Calculated properties

## CsFeF4 [P4/mmm]
PBE results
net moment: 0.00 μB per atom

## Sn3V3CsSb2 [P3m1]
PBEsol results
energy of formation: -0.20 eV per atom

## NaAl(SO4)2 [C2/m]
HSE06 results
computed band gap: 7.80 eV

## Mn3Cs2S4 [Ibam]
r2SCAN+rVV10 results
volume: 25.8 Å³ per atom
observed: volume = 26.86 Å³/atom (diffraction)

## MgThN2 [R-3m]
HSE06+D3 results
computed band gap: 2.24 eV

## Be2Lu2SiO7 [P-421m]
r²SCAN results
net moment: 0.00 μB per atom

## Be2CuNaAs2 [P-3m1]
HSEsol results
computed least direct gap: 1.85 eV
density: 4.54 g/cm³
energy above competing phases: 56 meV/atom

## FeCsSiO4 [P63]
r2SCAN+U results
net moment: 0.00 μB per atom